First-principles data

hybrid DFT (HSE06) predicts that SiO2 in P6322 (+2.4% uniaxial strain along [0001]) has a calculated smallest direct gap of 7.312 eV, an E(ε) − E(0) of 6.477 meV per atom and a σ (uniaxial, tension positive) of 5.506 GPa. In experiments on unstrained SiO2 (P42/mnm), the optical gap is 8.75 eV (single crystal, 290 K, optical absorption threshold).

DFT (LDA) predicts that monoclinic In3Al2SbTe6 in C2/m, No. 12 has a DOS near E_F (about ±0.4 eV) of 0.319 states/eV per atom and a mixing energy relative to InSbTe2 and InAlTe2 in the R-3m structure of 11.72 meV per atom.

MGGAC predicts that trigonal Mg2Zn2SSe3 in P3m1, No. 156 has a calculated smallest direct gap of 2.827 eV.

DFT (r2SCAN) predicts that tetragonal Ir2CoGa in P4/mmm, No. 123 (remark: not the ground state) has a magnetization M of 0.80 μB/atom.

PBEsol+D3 gives tetragonal MgAs2 in I4122, No. 98 a bulk elastic modulus of 44 GPa.

TASK gives rhombohedral GaSiP in R3m, No. 160 a calculated smallest direct gap of 2.122 eV.

DFT-PBEsol gives WC-type molybdenum monocarbide ((10-10) plane strained biaxially by +3%) a DOS near E_F (about ±0.2 eV) of 0.227 states/eV per atom, a Fermi-surface average of v_F of 5.209 10⁵ m/s, an E(ε) − E(0) of 43.45 meV per atom and a ⟨σ_∥⟩ (tension positive) of 21.93 GPa.

HSEsol+SOC predicts that tetragonal TiW2Al2 in P4/mbm, No. 127 has a calculated energy band gap of 0.00 eV.

TM predicts that orthorhombic Hf4C3N in Cmmm, No. 65 has a volume per atom of 12.1 Å³ per atom.

DFT (r2SCAN) predicts that tetragonal Zr8Co2NiPt in P422, No. 89 has a formation energy per atom of -0.37 eV atom⁻¹.

hybrid DFT (HSE06) predicts that tetragonal LaNiGa5 in P4/mmm, No. 123 has a DOS near E_F (about ±0.2 eV) of 0.364 states/eV per atom.

rVV10 gives rhombohedral NbSn2S6 in R-3, No. 148 a DOS near E_F (about ±0.2 eV) of 0.308 states/eV per atom, a Hill-averaged shear modulus G_H of 19.91 GPa, a Hill Young's modulus E_H of 50.64 GPa, an elastic stiffness c11 of 111.6 GPa, an elastic stiffness c12 of 34.56 GPa and an elastic stiffness c13 of 17.69 GPa.